[r²SCAN] MoAl2SbO8 (Cmmm) (remark: not the ground state): direction-averaged hole mass mh (harmonic mean) = 1.405 mₑ, largest local spin magnetic moment μ_spin = 0.887 μ_B
[r2SCAN+D3(BJ)] AsNO (I212121): direction-averaged hole mass mh (harmonic mean) = 2.265 mₑ
[SCAN+rVV10] La2TiN2S2 (I4/mmm): direction-averaged hole mass mh (harmonic mean) = 0.318 mₑ
[r²SCAN] Ba2SrWS6 (C2/m) (remark: doubtful): direction-averaged hole mass mh (harmonic mean) = 1.683 mₑ
[GGA-PBEsol] Li2SiF6 (P321), on the lattice of Li2GeF6 (remark: doubtful: two programs disagree under PBEsol): direction-averaged hole mass mh (harmonic mean) = 5.318 mₑ
[LDA] Ba2PbZr3O9 (C2), +1.2% biaxial strain in the (100) plane: direction-averaged hole mass mh (harmonic mean) = 1.391 mₑ
[GGA-PBEsol] Al7P6Sb (Cm), at 0.5 GPa: direction-averaged hole mass mh (harmonic mean) = 0.343 mₑ
[WC] CaO (Pm-3m): direction-averaged hole mass mh (harmonic mean) = 0.717 mₑ
[GGA-PBEsol] Mg3HgSe4 (Pmm2), on the lattice of Cd3HgSe4 (remark: doubtful): direction-averaged hole mass mh (harmonic mean) = 0.713 mₑ
[r²SCAN] Ga3Al2P4Sb (Imm2) (remark: doubtful): direction-averaged hole mass mh (harmonic mean) = 0.381 mₑ
[r²SCAN] In2Si2S5O (Cm): direction-averaged hole mass mh (harmonic mean) = 0.736 mₑ
[PBEsol+D3] C28H12F4N4O2S2 (P-1), at 2 GPa (remark: doubtful: the gap is so narrow that the bands may be inverted): direction-averaged hole mass mh (harmonic mean) = 1.299 mₑ
[HSE06] CsGaTe2 (Ama2) (remark: doubtful): direction-averaged hole mass mh (harmonic mean) = 0.829 mₑ
[HSE06] Ge2Bi2Se5, two-dimensional (2D) nanosheet, +1% biaxial strain in its plane: direction-averaged hole mass mh (harmonic mean) = 0.997 mₑ, strain energy = 1.561 meV atom⁻¹
[r2SCAN+rVV10] NiPS3 (C2/m), +3% uniaxial strain along [100], other dimensions held: direction-averaged hole mass mh (harmonic mean) = 0.998 mₑ, largest local spin magnetic moment μ_spin = 1.375 μ_B, strain energy = 7.274 meV atom⁻¹, uniaxial stress (+ tensile, − compressive) = 4.226 GPa; vs measured: unstrained NiPS3 (monoclinic layered honeycomb, C2/m): ordered moment = 1.05 μB (for Ni, quoted from earlier experiment)
[LDA] BaSrCl4 (P4/mmm), +2.4% biaxial strain in the (110) plane: direction-averaged hole mass mh (harmonic mean) = 1.095 mₑ, strain energy = 8.033 meV atom⁻¹, mean in-plane stress (negative in compression) = 1.887 GPa
[r2SCAN+D4] Mg2Zn3SeSTe3 (C2221): direction-averaged hole mass mh (harmonic mean) = 0.375 mₑ
[GGA-PBEsol] HfZrSn2O8 (Pm) (remark: doubtful): direction-averaged hole mass mh (harmonic mean) = 5.491 mₑ
[MS0] C2H6Hg (P2_1/c) (remark: doubtful): direction-averaged hole mass mh (harmonic mean) = 2.297 mₑ
[mBJ] MgSc2O4 (Cmce) (remark: doubtful): direction-averaged hole mass mh (harmonic mean) = 2.574 mₑ
[LDA] MgB2O4 (I4/m) (remark: doubtful): direction-averaged hole mass mh (harmonic mean) = 3.659 mₑ
[revTPSS] Cu2GaAlO4 (P-3m1), +0.8% biaxial strain in the (0001) plane (remark: doubtful): direction-averaged hole mass mh (harmonic mean) = 4.661 mₑ
[r²SCAN] CaTiSiGeO7 (P1): direction-averaged hole mass mh (harmonic mean) = 2.502 mₑ
[vdW-DF3-opt1] C6H10BrNPbS2 (P-1): direction-averaged hole mass mh (harmonic mean) = 2.692 mₑ